First-principles data

We ran GGA-PBEsol on intermetallic Au4Cu2Li2Zn (C2/m) and found that its bulk modulus B0 is 114 GPa.
When a neutral gold vacancy (V_Au) (14-fold site) in intermetallic MgYAu4Al2 (R-3m) (32-atom cell, from the pure elements) is calculated with PET-MAD-S 1.6 (machine-learned potential), the formation energy E_f is 1.0 eV.
When I substituting for Se (next to 1 Nb and 2 Zr) in a sheet of Zr2NbSe6 (1 in 18) is calculated with PET-OMAD-S (machine-learned potential), the substitution energy E_sub is 0.2 eV.
We ran optB88-vdW on La6Sc3Pd2Ir10Sb9 (C2) (middle pair) (remark: doubtful: it includes the strain energy of another functional's geometry) and found that its energy change ΔE on forming the pair from isolated defects is 0.067 eV.
We ran r2SCAN+D3(BJ) on a molybdenum dopant on an aluminum site (Mo_Al) in zinc blende AlP (F-43m) (1 in 27) (remark: doubtful: the moment doesn't fit the electron count, so bands are partly filled on this k-mesh) and found that its calculated largest Eg near the Fermi energy is 0.897 eV and its calculated HOMO-LUMO energy gap ΔEHL is 0.000 eV. In the lab, undoped AlP (F-43m) shows a band gap of 2.45 eV (300 K, indirect absorption edge).
When a tungsten dopant on a rhenium site (W_Re) in K4Re2OCl10 (Fmmm) (1 in 4) is calculated with MS1 (remark: not the ground state; doubtful: it includes the strain energy of another functional's geometry), the substitution energy E_sub is -1.4 eV.
We ran GGA-PBEsol on the (110) surface of Y2PdGa (Fm-3m) (9.9 Å film) and found that its density of states within about 0.2 eV of the Fermi energy is 0.578 states/eV per atom.
When the (110) surface plane of intermetallic Ta3Pt4 (I4/mmm) (11.9 Å film) is calculated with r²SCAN, the specific surface energy is 2.0 J m⁻².
When Ta9Re2Si16 (tantalum rhenium silicide) (P1) (close pair) is calculated with vdW-DF2 (remark: doubtful: it includes the strain energy of another functional's geometry), the energy change ΔE on forming the pair from isolated defects is -1.229 eV.
We ran LDA on Sr4RuFeO8 (strontium ruthenium iron oxide) (Cmmm) and found that its density of states within about 0.4 eV of the Fermi energy is 0.408 states/eV per atom, its spin polarization near EF is -13.48 % and its maximum local spin moment is 3.286 μ_B.
We ran PBE0 on Zr2S3OI4 (P1) and found that its calculated band gap Eg is 3.3 eV.
When Ba3Cr2O8 (barium chromium oxide) (R-3m) is calculated with GGA-PBEsol, the density of states within about 0.4 eV of the Fermi energy is 0.398 states/eV per atom, the spin polarization near EF is 97.96 % and the maximum local spin moment is 0.699 μ_B.
We ran r²SCAN on the (110) surface plane of Ti6C3N2 (C2/m) (4.3 Å film) and found that its work function Φ is 3.0 eV.
When intermetallic Ta8CuAuGa2 (P422) is calculated with GGA-PBEsol, the density of states within about 0.4 eV of the Fermi energy is 0.664 states/eV per atom.
We ran PET-OMat-S+D3(BJ) (machine-learned potential) on a sheet of Hf5S6Se4 (C2/m) (2 layers) and found that its cleavage energy is 0.4 J m⁻².
We ran BEEF-vdW on intermetallic MnFe2Ni2 (R-3m) (remark: doubtful: it includes the strain energy of another functional's geometry) and found that its ΔEf is 0.1 eV per atom.
We ran r²SCAN on a carbon dopant on an oxygen site (C_O) (2-fold site) in Ba5V5O14 (barium vanadium oxide) (P-3m1) (1 in 14) and found that its a-axis lattice constant is 5.772 Å, its unit-cell edge length c is 12.09 Å, its average distance from the dopant site to its nearest neighbor is 1.692 Å and its volumetric strain based on volume per atom is 0.458 %.
We ran WC on a (100) film of LaAuGaAl2 (about 9 Å thick ({100} on the underlying tetragonal axes)) and found that its work function Φ is 3.8 eV.
We ran r2SCAN+D4 on a neutral cadmium vacancy (V_Cd) in Cd4Hg2S5Te (C222) (24-atom cell) and found that its calculated largest Eg near the Fermi energy is 0.947 eV and its calculated HOMO-LUMO energy gap ΔEHL is 0.000 eV.
We ran GGA-PBEsol on the (11-20) surface plane of intermetallic YNi2In (R-3m) (6.6 Å film) and found that its work function Φ is 3.8 eV.
We ran HSEsol on the (001) surface of Mg8PdAu2 (Immm) (18.7 Å film) and found that its work function Φ is 3.9 eV.
When the (100) surface plane of intermetallic NiBi4 (P4/nbm) (9.7 Å film) is calculated with LDA, the calculated band gap Eg is 0.0 eV.
We ran r²SCAN on the (100) surface plane of tetragonal CrB (4.3 Å film) (remark: doubtful: it includes the strain energy of another functional's geometry) and found that its specific surface energy is 3.9 J m⁻².
We ran r²SCAN on the (001) surface plane of intermetallic Ta2Mn (I4/mmm) (4.8 Å film) and found that its net magnetic moment μ is 0.3 μB/atom.